DFT results

LiCaAsO4 (space group Pnma) by the RPA on the volume (on r2SCAN's orbitals) -> V$_{0}$ (RPA) 12.95 Å³/atom
orthorhombic Li$_{3}$CaCuN$_{2}$ (space group Imma, no. 74) by the RPA on the volume (on r2SCAN's orbitals) -> V$_{0}$ (RPA) 12.83 Å³/atom
rhombohedral BaThN$_{2}$ (space group R$\bar{3}$m, no. 166) by the RPA on the volume (on r2SCAN's orbitals) -> V$_{0}$ (RPA) 19.79 Å³/atom
trigonal Mg$_{3}$O$_{2}$(OH)$_{2}$ (space group P$\bar{3}$m1, no. 164) by the RPA on the volume (on r2SCAN's orbitals) -> V$_{0}$ (RPA) 8.59 Å³/atom
triclinic NaYCl$_{4}$ (space group P$\bar{1}$, no. 2) by the RPA on the volume (on r2SCAN's orbitals) -> V$_{0}$ (RPA) 23.34 Å³/atom
MgCd2S3 (space group Imm2) by the RPA on the volume (on r2SCAN's orbitals) -> V$_{0}$ (RPA) 24.05 Å³/atom
gypsum (CaSO$_{4}$·2H$_{2}$O) by the RPA on the volume (on r2SCAN's orbitals) -> V$_{0}$ (RPA) 10.19 Å³/atom [experiment: volume = 10.24 Å³/atom (diffraction)]
trigonal SbTe (space group P$\bar{3}$m1, no. 164) by the RPA on the volume (on r2SCAN's orbitals) -> V$_{0}$ (RPA) 32.00 Å³/atom
cubic Mg$_{6}$TiO$_{8}$ (space group Fm$\bar{3}$m, no. 225) by the RPA on the volume (on r2SCAN's orbitals) -> V$_{0}$ (RPA) 10.01 Å³/atom
AgIn3Sb2Te2 (space group P-4m2) by the RPA on the volume (on r2SCAN's orbitals) -> V$_{0}$ (RPA) 33.82 Å³/atom
tetragonal Na$_{4}$OBr$_{2}$ (space group I4/mmm, no. 139) by the RPA on the volume (on PBEsol's orbitals) -> V$_{0}$ (RPA) 21.19 Å³/atom [experiment: volume = 21.77 Å³/atom (diffraction)]
triclinic sodium orthoplumbate (space group P$\bar{1}$, no. 2) by the RPA on the volume (on PBEsol's orbitals) -> V$_{0}$ (RPA) 15.66 Å³/atom